First-principles data

* Ag3AlGa2O6 (C2/m): r2SCAN mean electronic dielectric constant ε_∞ 5.476, static refractive index n(0) averaged over directions 2.340
* cubic Ni7Ge (Fm-3m): r2SCAN ΔH_f -0.10 eV per atom
* monoclinic Sr2As2O2Te3 (C2/m): HSE06 Debye temperature (elastic) 198.8 K
* In5GaP6 (P-4m2): PBEsol hole effective mass m_h* harmonically averaged over directions 0.130 m₀, Hill-averaged shear modulus G_H 34.51 GPa, VRH Young's modulus 88.79 GPa, elastic stiffness constant C11 122.2 GPa, elastic stiffness constant C12 30.84 GPa
* BaPtPb3 (I4mm): r2SCAN (remark: without LO-TO splitting) maximum zone-center phonon frequency (no LO-TO splitting) 133 cm^-1
* orthorhombic SnGaYLa (Amm2), with the lattice vectors of LaYGaAl: HSE06 DOS near E_F (about ±0.2 eV) 0.653 states/eV per atom, mean carrier speed at the Fermi energy 3.379 10⁵ m/s
* tetragonal CdMgGe2P4 (I-4): r2SCAN+SOC ΔH_f -0.29 eV per atom
* monoclinic In6P3SbAs2 (Cm): HSEsol theoretical band-gap energy 0.32 eV
* monoclinic ordered Sn0.5Ge0.5S (Pm): rVV10 ΔH_f -0.48 eV per atom
* orthorhombic CaRb2BrClI2 (Immm): HSE06 crystallographic density D_x 3.338 g cm⁻³, average distance from each atom to its closest neighbor 3.132 angstrom, unit-cell parameter a 5.374 angstrom, cell parameter along the b axis 5.696 angstrom, lattice parameter c 18.85 angstrom, mean Cl–neighbor distance (2 nearest neighbors) 2.687 angstrom
* rhombohedral Al2Ga3N3P2 (R3m): PET-OMAD-S (machine-learned potential) B_0 122 GPa
* rhombohedral Hf3O (R-3c): HISS min. optical phonon freq. at Γ (imag. as negative) 101.6 cm^-1
* monoclinic Sn3HfO8 (P2/m): HSE06 theoretical band-gap energy 3.44 eV
* orthorhombic ZrHfCN (Pmma): PET-MAD-S 1.6 (machine-learned potential) volume 12.2 Å³ per atom
* monoclinic LaSAt (C2/m): r2SCAN+D3(BJ) unit-cell parameter a 8.201 angstrom, cell parameter along the b axis 4.734 angstrom, lattice parameter c 11.61 angstrom, crystallographic density D_x 5.777 g cm⁻³, average distance from each atom to its closest neighbor 3.045 angstrom, mean S–neighbor distance (4 nearest neighbors) 2.847 angstrom
* tetragonal Al2ZnMgSr (I-4m2): MACE-MPA-0 (machine-learned potential) (remark: without LO-TO splitting) maximum zone-center phonon frequency (no LO-TO splitting) 293 cm^-1
* SeOF2 (P21/m): PBEsol+D3 (remark: doubtful: it relaxed to a cell whose proportions differ from the given one's by over 8%; without LO-TO splitting) maximum zone-center phonon frequency (no LO-TO splitting) 931 cm^-1
* tetragonal C2HgN2 (I-42d), under 2 GPa: optPBE-vdW volume 18.7 Å³ per atom [lab value: C2HgN2 (I-42d) at ambient pressure: volume = 20.90 Å³/atom (diffraction)]
* tetragonal CuNiTaSi2 (I-4m2): HISS theoretical band-gap energy 0.00 eV
* tetragonal HfSb2 (P4/nmm), shear strain of +6.75% between the [110] and [001] directions: HSE06 DOS near E_F (about ±0.2 eV) 0.272 states/eV per atom, strain energy 7.639 meV atom⁻¹, shear stress σ_s 2.000 GPa
* hexagonal AlNiZr (P63/mmc): EAM (force field) Hill-averaged shear modulus G_H 20.86 GPa, VRH Young's modulus 59.08 GPa, elastic stiffness constant C11 144.5 GPa, elastic stiffness constant C12 125.2 GPa, elastic stiffness constant C13 66.38 GPa, elastic stiffness constant C33 254.7 GPa
* tetragonal Al2Co3V (P4/mmm), -2.4% [001] uniaxial strain: PET-OMat-S (machine-learned potential) volume 11.8 Å³ per atom
* orthorhombic Al3AuPd5Zr3 (Imm2): r2SCAN mean Pd–neighbor distance (8 nearest neighbors) 2.793 angstrom
* Pd4Al3In5 (P-43m): PET-OMAD-S (machine-learned potential) B_0 93 GPa
* rhombohedral RhRbS2 (R3m): PBEsol B_0 71 GPa
* tetragonal CaNaP (P4/nmm): PBEsol static refractive index n(0) averaged over directions 2.894
* orthorhombic ordered Hf0.25Ti0.75N (Pmmm): r2SCAN+SOC ΔH_f -1.91 eV per atom
* tetragonal Ga2AgCuZr8 (P422): PBEsol longitudinal sound velocity v_l (polycrystalline) 4.695 km s⁻¹, speed of sound (shear waves, polycrystal) 2.166 km s⁻¹, Debye temperature (elastic) 269.7 K
* orthorhombic Au3Pt2Y (Imm2): r2SCAN DOS near E_F (about ±0.2 eV) 0.259 states/eV per atom, direction-averaged Drude plasma frequency 3.404 eV, ⟨ρλ⟩ (orientational average) 24.61 10⁻¹⁶ Ω m²
* Heusler InPd2Sc (Fm-3m): HSE06 DOS near E_F (about ±0.2 eV) 0.391 states/eV per atom, mean carrier speed at the Fermi energy 8.236 10⁵ m/s
* tetragonal PbCs2Cl2At2 (I4/mmm), +2% strain along [110], no Poisson relaxation: PBEsol min. optical phonon freq. at Γ (imag. as negative) 18.65 cm^-1, mean electronic dielectric constant ε_∞ 4.062, static refractive index n(0) averaged over directions 2.015
* rhombohedral Au3Pt2 (R-3m): HSEsol DOS near E_F (about ±0.2 eV) 0.338 states/eV per atom